First-principles data

We ran DFT-HSE06 on TaNbPt2Au8 (C2/m) and found that its average volume per atom is 17.0 Å³ per atom.
When BaGeTe2 (R-3m) is calculated with DFT-r2SCAN, the average volume per atom is 35.1 Å³ per atom.
When In5P4Sb (I-4) is calculated with DFT-PBEsol, the average volume per atom is 27.0 Å³ per atom.
We ran DFT (LDA) on ZrTi2Ni3Si3 (P3m1) (-1.5% biaxial strain in the (0001) plane) and found that its average volume per atom is 14.1 Å³ per atom.
We ran DFT-r2SCAN on BeMg2O3 (Imm2) and found that its average volume per atom is 10.0 Å³ per atom.
We ran AM05 on MgZnPtO4 (Imma) and found that its average volume per atom is 11.0 Å³ per atom.
We ran MACE-MPA-0 (machine-learned potential) on Cd2Hg3SSe4 (R3m) and found that its average volume per atom is 30.0 Å³ per atom.
We ran DFT-PBEsol on LaYO3 (R-3) and found that its average volume per atom is 15.7 Å³ per atom.
We ran SevenNet-0 (machine-learned potential) on CrTiAs2 (P-3m1) and found that its average volume per atom is 17.0 Å³ per atom.
We ran WC on In5N4P (R3m) and found that its average volume per atom is 17.6 Å³ per atom.
We ran HSE06+D3 on ZnAt2 (P-3m1) and found that its average volume per atom is 35.6 Å³ per atom.
When ordered Sn0.5Si0.5P (I-42d) is calculated with HISS, the average volume per atom is 21.3 Å³ per atom.
We ran r²SCAN+SOC on LaBrClI (Pm) and found that its average volume per atom is 32.4 Å³ per atom.
When In3Al2P3As2 (Imm2) (+2% biaxial strain in the (001) plane) is calculated with DFT-r2SCAN, the average volume per atom is 25.0 Å³ per atom.
When Cd2Zn3S2Se3 (R3m) (+2% biaxial strain in the (11-20) plane) is calculated with PET-OMAD-S (machine-learned potential), the average volume per atom is 23.8 Å³ per atom.
We ran DFT-r2SCAN on Ca3PBr3 (Pm-3m) (-1% uniaxial strain along [001]) and found that its average volume per atom is 28.6 Å³ per atom.
We ran PET-OMat-S (machine-learned potential) on AuNiSn4 (P4/mmm) and found that its average volume per atom is 23.5 Å³ per atom.
When RhPd5 (P4/mmm) (-2% biaxial strain in the (100) plane) is calculated with DFT-r2SCAN, the average volume per atom is 14.5 Å³ per atom.
We ran r²SCAN+rVV10 on MgAu4Sn (F-43m) and found that its average volume per atom is 19.5 Å³ per atom.
When TaVN2 (Pmma) is calculated with DFT-r2SCAN, the average volume per atom is 9.7 Å³ per atom.
When Cu7Ga (Fm-3m) is calculated with vdW-DF, the average volume per atom is 13.0 Å³ per atom.
We ran DFT-PBEsol on AgIn (P21/m) and found that its average volume per atom is 20.3 Å³ per atom.
When Ca2PH (P-3m1) is calculated with DFT-r2SCAN, the average volume per atom is 24.0 Å³ per atom.
When ordered Sc0.6Al0.4N (R-3m) (+2% biaxial strain in the (0001) plane) is calculated with CHGNet 0.3.0+D3(BJ) (machine-learned potential), the average volume per atom is 10.2 Å³ per atom.
We ran DFT-PBEsol on Ba5Ga (P4/mmm) and found that its average volume per atom is 48.7 Å³ per atom.
We ran PET-MAD-S 1.6 (machine-learned potential) on SbAlPAs (P-4m2) and found that its average volume per atom is 26.1 Å³ per atom.
We ran DFT-r2SCAN on SrAlInSnO6 (R3) and found that its average volume per atom is 14.4 Å³ per atom.
When NiInSn (Ima2) is calculated with DFT-HSE06, the average volume per atom is 18.4 Å³ per atom.
We ran DFT (LDA) on InAl2NAs2 (Immm) and found that its average volume per atom is 15.5 Å³ per atom.
When CaAuSb (P6_3mc) (+2.4% uniaxial strain along [1-100]) is calculated with DFT-PBEsol, the average volume per atom is 23.9 Å³ per atom. In experiments on unstrained CaAuSb (P63/mmc), the volume is 23.85 Å³/atom (diffraction).
When Sr2RuAlO6 (Fm-3m) (+1.5% biaxial strain in the (001) plane) is calculated with DFT-HSE06 (remark: not the ground state), the average volume per atom is 11.5 Å³ per atom.
When Sr2AlBiO6 (I4/m) is calculated with DFT-r2SCAN, the average volume per atom is 12.5 Å³ per atom.